Computed values

- Ta₂BaAs₂O₁₁ (space group R3̄m), -1.2% isotropic strain within the (112̄0) plane: HSE06 theoretical energy band gap 4.42 eV
- CrCu₂S₄ (space group P4̄2m), ε_biax = +2% in the (001) plane, all other strains zero: r2SCAN theoretical energy band gap 0.32 eV
- InFe (space group P6/mmm): LAK theoretical energy band gap 0.00 eV
- BaRbAs (space group F4̄3m): HSE06 theoretical energy band gap 1.39 eV
- BiAlO₃ (space group C2/m), -1% isotropic strain within the (001) plane: HSE06 theoretical energy band gap 3.71 eV
- Y₃MgO (space group Pm3̄m): LDA theoretical energy band gap 0.00 eV
- Sn5S2SeTe2 (space group C2/m): LDA theoretical energy band gap 0.00 eV
- ordered Sc₀.₅In₀.₅N (space group R3̄m): HSE06 theoretical energy band gap 2.17 eV
- zinc peroxide (ZnO₂) (space group Pa3̄), +2% isotropic strain within the (001) plane: HSE06 theoretical energy band gap 4.34 eV [experiment: ZnO2 (Pa-3): band gap 4.5 eV (nanostructure, optical measurement)]
- Ta2IrPtCu2Al2 (space group P-4m2), on the lattice of Zr2IrPtCu2Al2: PBEsol theoretical energy band gap 0.00 eV
- NaGeP (space group P3m1): QSGW theoretical energy band gap 1.62 eV
- Mo₄HfTa (space group P3̄m1): AM05 theoretical energy band gap 0.00 eV
- ordered Mg₀.₂₅Cd₀.₇₅S₀.₇₅Se₀.₂₅ (space group P3m1), P = 2 GPa: HSE03 theoretical energy band gap 1.88 eV
- Ba2HgO2Br2 (space group C2/m), +2.4% uniaxial strain along [001], other dimensions held: DSH theoretical energy band gap 6.18 eV
- SrSb₂SnO₆ (space group R3): PBEsol theoretical energy band gap 2.91 eV
- Ag₂CaGe₂ (space group Fmmm): GAM theoretical energy band gap 0.00 eV
- GaAl2Ge (space group R3m): HSE06 theoretical energy band gap 0.00 eV
- TaW2C2 (space group Immm): HSE12s+SOC theoretical energy band gap 0.00 eV
- Au₄LaBa (space group Cmmm): r2SCAN+D3(BJ)-ATM theoretical energy band gap 0.00 eV
- Na₂GeMoN₄ (space group I4̄), uniaxially strained by +0.8% along [001]: HSE06 theoretical energy band gap 2.83 eV
- Li3InAl2Se6 (space group I-4): M06-SX theoretical energy band gap 3.63 eV
- GaHg₂AuTe₄ (space group I4̄2m): r2SCAN theoretical energy band gap 0.00 eV
- ottemannite (tin sesquisulfide) (space group Pnma), uniaxially strained by +1% along [010]: r2SCAN+rVV10 theoretical energy band gap 1.04 eV [experiment: unstrained Sn2S3 (Pnma): band gap 1.1 eV (single crystal, 300 K, indirect, XPS and IPES)]
- Ir₅Mo (space group Cmmm): HSE06 theoretical energy band gap 0.00 eV
- Ti₃B₂ (space group P4/mbm): MS1 theoretical energy band gap 0.00 eV
- ordered In₀.₅Al₀.₂₅Ga₀.₂₅P₀.₅Sb₀.₅ (space group Pm): PBEsol0+SOC theoretical energy band gap 1.23 eV
- SnHf₂S₃Se₃ (space group P3m1): B3LYP+SOC theoretical energy band gap 1.08 eV
- Zr₃SSe₅ (space group P3m1), P = 2 GPa: DD-RSH-CAM theoretical energy band gap 0.70 eV
- Li2ZrF6 (space group P-31m): PBEsol theoretical energy band gap 6.86 eV
- ZnBa₂H₆ (space group P3̄m1): optB88-vdW theoretical energy band gap 1.64 eV
- InAlS3 (space group Cmc21): r2SCAN theoretical energy band gap 2.52 eV
- ordered Ga₀.₄Sc₀.₄Al₀.₂N (space group R3m): HSE06 theoretical energy band gap 1.87 eV